With PET-OMat-S (machine-learned potential), we obtain for H4La4S2SeTe (No. 12) a shear sound speed (polycrystalline) of 2.698 km/s and an elastic-constant Debye temperature T_D of 330.1 K.

Calculations on CaO (P63/mmc) with PET-OMAD-S (machine-learned potential) yield an atomic volume of 16 Å^3/atom. Experiment gives CaO (Fm-3m) a volume of 13.92 Å³/atom (300 K, diffraction).

With vdW-DF3-opt2, we obtain for Al4TeSeS2 (R3m) an effective mass of electrons of 0.47 m0.

With MVS, we obtain for Br4KPdRb (No. 47) an effective mass of electrons of 1.02 m0.

With HISS, we obtain for CdSeTe4Zn4 (No. 160) a lowest zone-center optical phonon frequency (negative if imaginary) of 28.80 1/cm.

With LDA, we obtain for BrCaCsI3K (No. 44) an atomic volume of 42 Å^3/atom.

Calculations on GeSe4Si3Th4 (No. 12) with MACE-MPA-0 (machine-learned potential) yield a G_VRH of 52.35 GPa, an isotropic Young's modulus in the Voigt–Reuss–Hill (VRH) scheme of 131.3 GPa, a Γ-point frequency of the computational cell's topmost phonon branch of 247.5 1/cm, a VRH Poisson's ratio of 0.254, a polycrystalline longitudinal sound velocity of 4.399 km/s and a shear sound speed (polycrystalline) of 2.525 km/s.

With PBEsol, we obtain for CdMgS3Zn (No. 44) an atomic volume of 22 Å^3/atom.

With HSE06, we obtain for Na2TlPS4 (I-42m) (remark: doubtful) an effective mass of electrons of 0.57 m0.

Calculations on KRb3Ge2As4 (Cm) with r2SCAN yield an effective mass of electrons of 1.05 m0.

Calculations on Mg2Pd2Al (Immm) (+1.5% uniaxial strain along [001]) with HSEsol yield an atomic volume of 17 Å^3/atom.

With r2SCAN, we obtain for TiRhZn (P4mm) a phonon-induced electrical resistivity parallel to the basal plane at 300 K of 39.08 micro-ohm cm, a ρ_ph(300 K) along c of 315.8 micro-ohm cm, an electron-phonon interaction constant lambda of 0.392 and an electron mean free path at 300 K of 7.508 nm.

With PBEsol0, we obtain for BaN2O2Sr4 (No. 12) a calculated bandgap energy of 2.1 eV.

With MACE-MPA-0 (machine-learned potential), we obtain for magnesium boronitride (No. 123) (remark: without LO-TO splitting) an ω_max(Γ) of 1762 1/cm.

Calculations on BCl2KMgO3Zn (No. 146) with PBEsol yield a formation enthalpy of -2.1 eV/atom.

With r2SCAN, we obtain for Au3CuIn8 (No. 221) a ρ_calc of 9.479 g/cm^3, a mean nearest-neighbor separation of 2.762 Å, a unit cell dimension a of 6.507 Å, an average bond length from Au to its 8 closest atoms of 2.847 Å and an average bond length from Cu to its 8 closest atoms of 2.733 Å.